Calculated properties

WMoTa2S8 [#156], under biaxial strain of -1.5% in the (0001) plane by PBE+D3(BJ) → density of states within about 0.4 eV of the Fermi level 0.314 states/eV per atom, energy relative to the unstrained cell 7.600 meV/atom, mean in-plane stress, positive in tension -4.391 GPa
TaC [#156], pressure: 4 GPa by rev-vdW-DF2 → density of states within about 0.4 eV of the Fermi level 0.400 states/eV per atom
CsMn2P2 [#139], without spin polarization by WC → density of states within about 0.4 eV of the Fermi level 1.353 states/eV per atom
TaMo5N6 [#12], under biaxial strain of +3% in the (001) plane, other dimensions fixed by DFT-PBE → density of states within about 0.4 eV of the Fermi level 0.437 states/eV per atom
TiTaAl2 [C2/m] by RPBE → density of states within about 0.4 eV of the Fermi level 0.629 states/eV per atom
Ru3O8 [#65] by DFT (LDA) → density of states within about 0.4 eV of the Fermi level 0.509 states/eV per atom
skutterudite LaOs4P12 by DFT-PBEsol (remark: doubtful) → density of states within about 0.4 eV of the Fermi level 0.230 states/eV per atom
HfW2TiO8 [Cmmm] by DFT-r2SCAN → density of states within about 0.4 eV of the Fermi level 0.377 states/eV per atom
VPt3S8 [#10], in the unit cell of VPt3Se8 by DFT-PBE → density of states within about 0.4 eV of the Fermi level 0.381 states/eV per atom, spin polarisation near the Fermi level 60.00 %, largest spin moment on one atom 1.342 μB
Sr2ZrRuO6 [#53] by vdW-DF2 → density of states within about 0.4 eV of the Fermi level 0.280 states/eV per atom, spin polarisation near the Fermi level -61.60 %, largest spin moment on one atom 1.366 μB
HfTaCN [#156], P3m1-ordered, unlike-pair fraction 25% by revTPSS → density of states within about 0.4 eV of the Fermi level 0.603 states/eV per atom
Y2Zn17 [#166], +2.4% [0001] uniaxial strain, lateral dimensions fixed by DFT (LDA) → density of states within about 0.4 eV of the Fermi level 0.237 states/eV per atom
Hf2WTiO8 [#65] by DFT-PBEsol (remark: doubtful) → density of states within about 0.4 eV of the Fermi level 0.506 states/eV per atom
Ti3MoAl8 [#38], uniaxially strained by -1.5% along [100] by TPSS → density of states within about 0.4 eV of the Fermi level 0.547 states/eV per atom
Hf3V3Al6C10 [P-3m1] by WC → density of states within about 0.4 eV of the Fermi level 0.230 states/eV per atom
Ga [#166] by AM05 → density of states within about 0.4 eV of the Fermi level 0.267 states/eV per atom
Ir2Al9 [#14], -3.6% [001] uniaxial strain, lateral dimensions fixed by DFT (LDA) → density of states within about 0.4 eV of the Fermi level 0.214 states/eV per atom
RhCo3Ni4Al8 [P4/mmm] by DFT-PBEsol → density of states within about 0.4 eV of the Fermi level 0.507 states/eV per atom
ordered Ta0.75Nb0.25Co2 [#160], under biaxial strain of +3% in the (0001) plane, other dimensions fixed by DFT-PBE → density of states within about 0.4 eV of the Fermi level 1.597 states/eV per atom, spin polarisation near the Fermi level -14.66 %, largest spin moment on one atom 0.635 μB, mean in-plane stress, positive in tension 14.25 GPa
Zr4SSe5Te2 [Pm] by r2SCAN+rVV10 → density of states within about 0.4 eV of the Fermi level 0.343 states/eV per atom
CsBiRe2O8 [#164], under biaxial strain of +3% in the (0001) plane, other dimensions fixed by DFT (LDA) → density of states within about 0.4 eV of the Fermi level 0.480 states/eV per atom
NiMn [P4/mmm] by DFT-PBE (remark: doubtful) → density of states within about 0.4 eV of the Fermi level 0.931 states/eV per atom
Ba3Ru2O7 [#139], in the unit cell of Sr3Ru2O7 by optB88-vdW → density of states within about 0.4 eV of the Fermi level 0.506 states/eV per atom, spin polarisation near the Fermi level -15.54 %, largest spin moment on one atom 1.062 μB
Hf5NbCN5 [#156], pressure: 16 GPa by optB86b-vdW → density of states within about 0.4 eV of the Fermi level 0.286 states/eV per atom
Ag3Cu4Al5 [Cmm2], at 10 GPa by DFT-PBE (remark: doubtful) → density of states within about 0.4 eV of the Fermi level 0.269 states/eV per atom
NaMo6Se8 [#148], under biaxial strain of -1.2% in the (0001) plane by DFT-PBEsol → density of states within about 0.4 eV of the Fermi level 0.541 states/eV per atom, energy relative to the unstrained cell 1.881 meV/atom, mean in-plane stress, positive in tension -1.155 GPa
Ga3Al3N4As2 [#25] by MS2 → density of states within about 0.4 eV of the Fermi level 0.103 states/eV per atom
orthorhombic TiNiSi [#62], pressure: 3 GPa by SCAN → density of states within about 0.4 eV of the Fermi level 0.472 states/eV per atom
Ba2FeMoO6 [#123], P4/mmm-ordered, unlike-pair fraction 33% by PBE+U → density of states within about 0.4 eV of the Fermi level 0.220 states/eV per atom, spin polarisation near the Fermi level -22.54 %, largest spin moment on one atom 4.069 μB; vs experiment: Ba2FeMoO6 (Fm-3m): ordered moment = 4.1 μB (for Fe, 10 K, neutron powder diffraction)
CrTiCN [#8], under biaxial strain of +0.75% in the (001) plane by DFT-PBEsol → density of states within about 0.4 eV of the Fermi level 0.388 states/eV per atom, largest spin moment on one atom 1.759 μB, energy relative to the unstrained cell 1.793 meV/atom, mean in-plane stress, positive in tension 4.446 GPa
Co2SnSi [Imm2], -3% biaxial strain in the (100) plane by DFT-PBE → density of states within about 0.4 eV of the Fermi level 0.639 states/eV per atom, mean in-plane stress, positive in tension -9.597 GPa
TiRuIr2O8 [#35] by DFT-PBEsol → density of states within about 0.4 eV of the Fermi level 0.487 states/eV per atom